{"compound": "rhombohedral Al5P3Sb2", "space_group": "R3m", "method": "DFT (PBEsol)", "Debye temperature Θ_D from the average sound velocity [K]": 385.6}
{"compound": "tetragonal Cd4MgSe5", "space_group": "I-4m2", "method": "DFT (PBEsol)", "Debye temperature Θ_D from the average sound velocity [K]": 190.0}
{"compound": "monoclinic O6Si2Ti", "space_group": "C2", "method": "DFT (PBEsol)", "Debye temperature Θ_D from the average sound velocity [K]": 408.3}
{"compound": "Sr2MgBN3", "space_group": "P4/mmm", "method": "DFT (PBEsol)", "Debye temperature Θ_D from the average sound velocity [K]": 338.2}
{"compound": "monoclinic Mg2N4TiZr", "space_group": "P2/m", "method": "DFT (PBEsol)", "Debye temperature Θ_D from the average sound velocity [K]": 825.7}
{"compound": "V2IrC", "space_group": "R3m", "method": "DFT (PBEsol)", "Debye temperature Θ_D from the average sound velocity [K]": 556.0}
{"compound": "monoclinic Hf2Pt2S2SeTe5", "space_group": "Cm", "method": "r2SCAN meta-GGA", "Debye temperature Θ_D from the average sound velocity [K]": 159.4}
{"compound": "orthorhombic CN2Nb2Ta2", "space_group": "Imm2", "method": "DFT (PBEsol)", "Debye temperature Θ_D from the average sound velocity [K]": 538.6}
{"compound": "tetragonal Al3BN2P2", "space_group": "P-4m2", "method": "DFT (PBEsol)", "Debye temperature Θ_D from the average sound velocity [K]": 789.3}
{"compound": "tetragonal AgCdLiS4Si", "space_group": "I-4", "method": "HSE06 hybrid DFT", "Debye temperature Θ_D from the average sound velocity [K]": 282.0}
{"compound": "orthorhombic CuPd3W2", "space_group": "Pmm2", "method": "DFT (PBEsol)", "Debye temperature Θ_D from the average sound velocity [K]": 371.6}
{"compound": "monoclinic RhTiZn", "space_group": "C2/c", "method": "DFT (PBEsol)", "Debye temperature Θ_D from the average sound velocity [K]": 365.7}
{"compound": "monoclinic AlN2Sc", "space_group": "P2/m", "method": "DFT (PBEsol)", "Debye temperature Θ_D from the average sound velocity [K]": 953.8}
{"compound": "rhombohedral CoH6Y", "space_group": "R-3m", "method": "vdW-DF2", "Debye temperature Θ_D from the average sound velocity [K]": 554.1}
{"compound": "monoclinic AgGaO2", "space_group": "C2/m", "method": "r2SCAN meta-GGA", "Debye temperature Θ_D from the average sound velocity [K]": 382.7}
{"compound": "In2CS", "space_group": "I-42d", "method": "DFT (PBEsol)", "Debye temperature Θ_D from the average sound velocity [K]": 317.3}
{"compound": "alpha-NiS", "measured": "Debye temperature 373 K (calorimetric, low-temperature heat capacity)", "method": "PET-OMAD-S (machine-learned potential)", "Debye temperature Θ_D from the average sound velocity [K]": 263.6}
{"compound": "Nb5Fe", "space_group": "Cmmm", "method": "DFT (PBEsol)", "Debye temperature Θ_D from the average sound velocity [K]": 363.7}
{"compound": "monoclinic GeLi2O3", "space_group": "Cc", "method": "DFT (PBEsol)", "Debye temperature Θ_D from the average sound velocity [K]": 497.9}
{"compound": "orthorhombic AlLa2Ni2", "space_group": "Immm", "method": "r2SCAN meta-GGA", "Debye temperature Θ_D from the average sound velocity [K]": 227.4}
{"compound": "monoclinic Ge2NbSi2Ti3", "space_group": "Pm", "method": "DFT (PBEsol)", "Debye temperature Θ_D from the average sound velocity [K]": 496.6}
{"compound": "orthorhombic AlGeSc2Si", "space_group": "Imm2", "method": "HSE06 hybrid DFT", "Debye temperature Θ_D from the average sound velocity [K]": 483.2}
{"compound": "hexagonal Pd3SrZn2", "space_group": "P6/mmm", "method": "HSE06 hybrid DFT", "Debye temperature Θ_D from the average sound velocity [K]": 297.6}
{"compound": "cubic BaSrZn", "space_group": "F-43m", "method": "DFT (PBEsol)", "Debye temperature Θ_D from the average sound velocity [K]": 121.2}
{"compound": "monoclinic AgBiMg", "space_group": "C2/m", "method": "DFT (PBEsol)", "Debye temperature Θ_D from the average sound velocity [K]": 163.0}
{"compound": "trigonal HgMg2SSe2", "space_group": "P3m1", "method": "DFT (PBEsol)", "Debye temperature Θ_D from the average sound velocity [K]": 203.5}
{"compound": "orthorhombic GeO4Rh", "space_group": "Cmmm", "method": "DFT (PBEsol)", "Debye temperature Θ_D from the average sound velocity [K]": 626.2}
{"compound": "hexagonal Ba7CaO8", "space_group": "P-6m2", "method": "rigid-ion Morse (force field)", "Debye temperature Θ_D from the average sound velocity [K]": 257.2}
{"compound": "trigonal GeO6PbTe", "space_group": "P312", "method": "DFT (PBEsol)", "Debye temperature Θ_D from the average sound velocity [K]": 379.7}
{"compound": "trigonal AuBiGe", "space_group": "P3m1", "method": "HSE06 hybrid DFT", "Debye temperature Θ_D from the average sound velocity [K]": 124.0}
{"compound": "orthorhombic Rh5Ta3", "space_group": "Cmmm", "method": "BEEF-vdW", "Debye temperature Θ_D from the average sound velocity [K]": 334.4}
{"compound": "monoclinic CsSe4TeTl", "space_group": "Cm", "method": "DFT (PBEsol)", "Debye temperature Θ_D from the average sound velocity [K]": 127.3}